Calculated properties

At the DFT-PBEsol level, neutral Cu at an interstitial site in RaB2PbO6 in #148 (30-atom cell) shows a theoretical max. energy gap near E_F of 2.000 eV and a theoretical HOMO-LUMO gap of 0.000 eV.
At the r²SCANh level, a neutral Cu antisite on the Ag site in Rb2AgCuBr4Cl2 in #139 (40-atom cell) shows a theoretical max. energy gap near E_F of 2.747 eV.
According to DFT-HSE06, a neutral Te-on-Cd antisite (site 3 of 4) in Cd2Zn2Se3Te in Pm (32-atom cell) has a theoretical max. energy gap near E_F of 0.388 eV and a theoretical HOMO-LUMO gap of 0.000 eV.
At the DFT-HSE06 level, a P dopant on a S site in Ag3SbS2Se2 in #5 (1 in 8) shows a theoretical max. energy gap near E_F of 0.322 eV and a theoretical HOMO-LUMO gap of 0.000 eV.
According to GW (G₀W₀@r²SCAN), Pd substituting for Zn in ilmenite-type ZnGeO3 in R-3 (1 in 8) has a theoretical max. energy gap near E_F of 2.917 eV and a theoretical HOMO-LUMO gap of 2.917 eV.
At the DFT-HSE06 level, neutral interstitial S in MgHgS2 in #122 (40-atom cell) shows a theoretical max. energy gap near E_F of 1.939 eV and a theoretical HOMO-LUMO gap of 1.939 eV.
At the optPBE-vdW level, Au substituting for Ge in Sn4GeTe5 in I4 (1 in 4) shows a theoretical max. energy gap near E_F of 0.302 eV and a theoretical HOMO-LUMO gap of 0.000 eV.
According to DFT-HSE06, a S dopant on a Cl site in H4MnO2Cl2 in #12 (1 in 8) (remark: not the ground state) has a theoretical max. energy gap near E_F of 2.047 eV, a theoretical HOMO-LUMO gap of 1.360 eV, a total magnetic moment per cell of 19 Bohr magnetons and a maximum spin magnetic moment on a single atom of 4.590 Bohr magnetons.
At the evGW0@r²SCAN level, As substituting for N (site 2 of 3) in GaAl5N5P in R3 (1 in 10) shows a theoretical max. energy gap near E_F of 2.682 eV and a theoretical HOMO-LUMO gap of 2.682 eV.
According to r²SCAN0, a Si dopant on a Ge site in wurtzite-stannite Cu2HgGeS4 (1 in 4) has a theoretical max. energy gap near E_F of 2.289 eV and a theoretical HOMO-LUMO gap of 2.289 eV. As measured, undoped Cu2HgGeS4 (high-temperature orthorhombic, Pmn21) has a band gap of 1.6 eV.
At the HLE16 level, a Pt dopant on a Bi site in rhombohedral BiFeO3 (1 in 8) shows a theoretical max. energy gap near E_F of 0.969 eV and a theoretical HOMO-LUMO gap of 0.000 eV.
According to DD-RSH-CAM, O substituting for S in Ca2SCl2 in R-3m (1 in 7) has a theoretical max. energy gap near E_F of 6.299 eV and a theoretical HOMO-LUMO gap of 6.299 eV.
At the DFT-PBEsol level, a S dopant on an O site (site 2 of 3) in Na2ZnSi2O6 in #43 (1 in 24) shows a theoretical max. energy gap near E_F of 3.455 eV and a theoretical HOMO-LUMO gap of 3.455 eV.
At the HSE12 level, SbGaS2Te in #9 shows a theoretical max. energy gap near E_F of 1.951 eV and a theoretical HOMO-LUMO gap of 1.951 eV.
At the DFT-HSE06 level, Rb2NbSeCl5 in #107 shows a theoretical max. energy gap near E_F of 2.572 eV and a theoretical HOMO-LUMO gap of 2.572 eV.
At the MN15-L level, a Be dopant on a Sb site (next to 3 Se and 3 Te) in Sb2Se2Te in #160 (25% Be) shows a theoretical max. energy gap near E_F of 0.759 eV and a theoretical HOMO-LUMO gap of 0.000 eV.
At the DFT-HSE06 level, stannite Cu2CdSiTe4 in #121 shows a theoretical max. energy gap near E_F of 1.323 eV and a theoretical HOMO-LUMO gap of 1.323 eV.
At the DSH level, a neutral Al antisite on the In site in InGa2Al3P6 in #156 (48-atom cell) shows a theoretical max. energy gap near E_F of 2.333 eV and a theoretical HOMO-LUMO gap of 2.333 eV.
According to GFN1-xTB (tight binding), WMoS2Se2 in #156 (remark: doubtful: it relaxed to a cell whose proportions differ from the given one's by over 8%) has a theoretical max. energy gap near E_F of 1.074 eV and a theoretical HOMO-LUMO gap of 1.074 eV. As measured, WMoS2Se2 (alloy, P63/mmc) has an optical gap of 1.74 eV (nanostructure, UV-Vis absorbance).
According to DFT-HSE06, an I dopant on a Te site (site 9 of 9) in Zn10STe9 in #8 (5.56% I) has a theoretical max. energy gap near E_F of 1.644 eV and a theoretical HOMO-LUMO gap of 0.000 eV.
At the DFT (LDA) level, a neutral S vacancy (site 2 of 2) in Cd5S2Se3 in Cm (30-atom cell) shows a theoretical max. energy gap near E_F of 0.733 eV and a theoretical HOMO-LUMO gap of 0.733 eV.
At the DD-RSH-CAM level, Ba2CrNbO6 in #225 (remark: not the ground state) shows a theoretical max. energy gap near E_F of 4.674 eV, a theoretical HOMO-LUMO gap of 4.674 eV and a maximum spin magnetic moment on a single atom of 2.671 Bohr magnetons.
According to DFT-HSE06, a Mg dopant on an Al site in Al6Ge5 in #167 (1 in 24) has a theoretical max. energy gap near E_F of 0.652 eV and a theoretical HOMO-LUMO gap of 0.000 eV.
At the DFT-r2SCAN level, a Zn dopant on an Al site (site 3 of 5) in InAl5As2Sb4 in #156 (1 in 20) shows a theoretical max. energy gap near E_F of 0.791 eV and a theoretical HOMO-LUMO gap of 0.000 eV.